formula, symmetry, case, method, remark, result, experiment
Li₂ZnSiSe₂Te₂, C2, -, PET-OMAD-S+D3(BJ) (machine-learned potential), -, modulus of rigidity (Hill average) 14.00 GPa; VRH Young's modulus 37.55 GPa; Poisson's ratio (Hill) 0.341; isotropic aggregate V_P 3.564 km s⁻¹; aggregate shear-wave velocity V_S 1.749 km s⁻¹; Debye temperature from elastic wave velocities 203.8 K, -
GeSi5, P-3m1, -1% uniaxial strain along [0001], r2SCAN, -, lowest optical phonon frequency at Γ (imaginary shown as negative) 61.61 1/cm, -
ZrNbAg₁₂Sb₂, I4/mmm, keeping the ZrNbPd₁₂Sb₂ lattice, PET-OMat-S (machine-learned potential), -, modulus of rigidity (Hill average) 42.11 GPa; VRH Young's modulus 118.0 GPa; C11 220.1 GPa; C12 188.8 GPa; C13 183.7 GPa; C33 232.9 GPa, -
C₄H₁₂Br₄FeP, F4̄3m, at p = 1 GPa, CHGNet 0.3.0+D3(BJ) (machine-learned potential), -, average volume per atom 13.1 Å3/atom, -
LaLuAl₂O₆, Imm2, -, PBEsol, without LO-TO splitting, highest optical phonon frequency at Γ 746 1/cm, -
NbW₂S₈, P3̄m1, -, rev-vdW-DF2, -, calculated VBM–CBM gap 0.00 eV, -
Ba₂FeNi₃P₈, P4̄m2, -, LDA, -, calculated VBM–CBM gap 0.00 eV, -
Mn₂HfZr₂S₈, C2/m, -, LDA, doubtful: it includes the strain energy of another functional's geometry, heat of formation -1.24 eV/atom, -
OsTlI₆, R3̄m, -, r2SCAN, -, net magnetization 0.00 μ_B/atom, -
Ir₃CuAl₄, I4/mmm, "I4/mmm configuration, 42% heteroatomic pairs", WC, doubtful: it includes the strain energy of another functional's geometry, heat of formation -0.75 eV/atom, -
TiMo₃Se₂Te₆, P3m1, -, r2SCAN+rVV10, -, average volume per atom 24.9 Å3/atom, -
KNa2YCl6, R3, +1.5% biaxial strain in the (0001) plane, mBJ, -, calculated VBM–CBM gap 6.48 eV, -
In₄PbGe₃Te₄, Pm, +2.25% (001) biaxial strain, rVV10, doubtful, E(ε) − E(0) 7.065 meV/atom, -
chloranil (C₆Cl₄O₂), -, +1.5% (001) biaxial strain, CHGNet 0.3.0+D3(BJ) (machine-learned potential), doubtful: it relaxed to a cell whose proportions differ from the given one's by over 8%, ⟨σ_∥⟩ (tension positive) 0.146 GPa, -
CuAl₂S₃I, Cm, -, PET-OMat-S (machine-learned potential), -, lowest optical phonon frequency at Γ (imaginary shown as negative) 44.41 1/cm, -
Rb₂SbSeCl₅, I4mm, -, PBEsol, -, average volume per atom 29.4 Å3/atom, -
NiZn₂Cu₄, R3m, -, HSE06, doubtful: it includes the strain energy of another functional's geometry, heat of formation 0.02 eV/atom, -
Mg₃S₂Se, R3m, -, r2SCAN, -, calculated smallest valence-to-conduction band gap at the same k-point 3.501 eV, -
NaNbO3, Pm-3m, at 4 GPa, WC, -, lowest optical phonon frequency at Γ (imaginary shown as negative) -153.8 1/cm, -
Mn₇Ni, Im3̄m, -, PET-OMat-S (machine-learned potential), -, heat of formation 0.07 eV/atom, -
FeNi₄Cu₃, P4/mmm, -, MACE-MPA-0 (machine-learned potential), -, modulus of rigidity (Hill average) 68.40 GPa; VRH Young's modulus 179.0 GPa; C11 264.6 GPa; C12 60.51 GPa; C13 132.6 GPa; C33 226.1 GPa, -
Mn₂Rh₃Ge, P6₃/mmc, keeping the Mn₂Co₃Ge lattice, r2SCAN, -, net magnetization 1.36 μ_B/atom, -
Cs3AsO4, Imm2, -, PBEsol, -, heat of formation -1.73 eV/atom, "Cs3AsO4 (phase not stated): formation enthalpy -1668.5 kJ/mol, or -2.1616 eV/atom (298.15 K)"
Mg₃Sn₃Se₂Te₄, C2/m, -, r2SCAN, doubtful: it includes the strain energy of another functional's geometry, heat of formation -0.67 eV/atom, -
Mg₄HgS₄Te, Cm, -, MACE-MPA-0 (machine-learned potential), -, heat of formation -1.08 eV/atom, -
Rb2KNb3O9, P3m1, at 6 GPa, PBEsol, -, strong-absorption onset (α = 10 μm⁻¹) 2.922 eV; spectral reflectance at 589 nm 21.33 %; real refractive index (589 nm) 2.716; k at 589 nm 0.000; real refractive index (193 nm) 1.430; k at 193 nm 0.247, -
monoclinic Cu₂SiS₃, -, -, PBEsol, -, heat of formation -0.50 eV/atom, -
Hf2Cu2GaSiAs2, P-4m2, -, PBEsol, -, density of states N(E) averaged over approximately E_F ± 0.2 eV 0.233 states/eV per atom; modulus of rigidity (Hill average) 77.95 GPa; VRH Young's modulus 196.5 GPa; C11 238.0 GPa; C12 107.8 GPa; C13 94.12 GPa, -
Cu₂ZnSiTe₃S, Pc, -, PET-MAD-S 1.6+D3(BJ) (machine-learned potential), -, B_0 62 GPa, -
GdNaS2, R-3m, -, LDA, -, net magnetization 1.75 μ_B/atom, "saturation moment per atom 1.8 μB (powder, 0.5 K, SQUID magnetometry)"
Y3PSb2, P-3m1, +0.75% biaxial strain in the (0001) plane, r2SCAN, -, density of states N(E) averaged over approximately E_F ± 0.2 eV 0.125 states/eV per atom; E(ε) − E(0) 1.212 meV/atom; ⟨σ_∥⟩ (tension positive) 0.891 GPa, -
NbAlF₃, Pm3̄m, keeping the NbInF₃ lattice, r2SCAN, -, average distance from each atom to its closest neighbor 2.324 angstrom; average Al-site bond length (12 nearest neighbors) 3.036 angstrom, -